Calculated properties

With WC, we obtain for a freestanding sheet of BiSbI6 a computed band gap of 2.29 eV.

Calculations on the (11-20) surface of ZnSnAs2 in P3m1 (6.3 Å film) with HSEsol yield a computed band gap of 0.50 eV. In the lab, bulk ZnSnAs2 (sphalerite) shows a band gap of 0.7 eV (298 K, high-temperature form, approximate).

Calculations on YLaSi2O7 in C2 with RPBE yield a computed band gap of 5.27 eV.

Calculations on the pyrite-type palladium diarsenide (001) surface (film thickness 9.0 Å) with DFT-r2SCAN yield a computed band gap of 0.00 eV.

Calculations on the (11-20) surface of PbSnSSe in R3m (6.4 Å film) with DFT-PBE yield a computed band gap of 0.48 eV.

Calculations on half-Heusler ScPdSb with DFT-PBEsol yield a computed band gap of 0.29 eV. When it is measured, the band gap is 0.23 eV.

Calculations on the rhombohedral SrCu4As2 (10-10) surface in R-3m (film thickness 3.6 Å) with DFT-r2SCAN yield a computed band gap of 0.00 eV.

Calculations on Zn3CdTe3Se in R3m with optB88-vdW yield a computed band gap of 0.75 eV.

With PBEsol0, we obtain for cubic palladium ditelluride in Pa-3 a computed band gap of 0.00 eV. When PdTe2 (P-3m1) is measured, the band gap is 0 eV (a metal, no gap).

Calculations on a (010)-oriented film of strontium dichloride (roughly 13 angstroms thick) with DFT-PBE yield a computed band gap of 5.00 eV.

With DFT-r2SCAN, we obtain for 2H-tungsten telluride a computed band gap of 0.91 eV. In experiments on WTe2 (1T', 6-layer polytype), the band gap is 0.06 eV (quantum spin Hall monolayer on bilayer graphene/6H-SiC, ARPES).

Calculations on rhombohedral indium(II) selenide in R3m with PBEsol+D3(BJ) yield a computed band gap of 0.24 eV. When it is measured, the band gap is 1.25 eV (γ, single crystal, 298 K, PL peak energy, exfoliated multilayer flake about 20 nm thick, photoluminescence).

Calculations on the monoclinic yttrium orthoniobate (001) surface in P2/c (film thickness 5.3 Å) with PBE0@PBE yield a computed band gap of 6.79 eV. Experimentally, bulk YNbO4 (C2/c) has a band gap of 4.1 eV (powder, absorption edge and luminescence excitation).

Calculations on the tetragonal ordered ZnS0.2Se0.8 (100) surface in I-4m2 (film thickness 4.0 Å) with DFT-PBEsol yield a computed band gap of 2.42 eV. In the lab, ZnS0.2Se0.8 (P63mc) shows a band gap of 2.84 eV (nanostructure, UV-vis absorption edge).

Calculations on a freestanding sheet of Mo3Nb2VS12 with DFT-r2SCAN yield a computed band gap of 0.00 eV.

With HSEsol, we obtain for the β-tin(II) fluoride (001) surface (film thickness 12.3 Å) a computed band gap of 4.39 eV.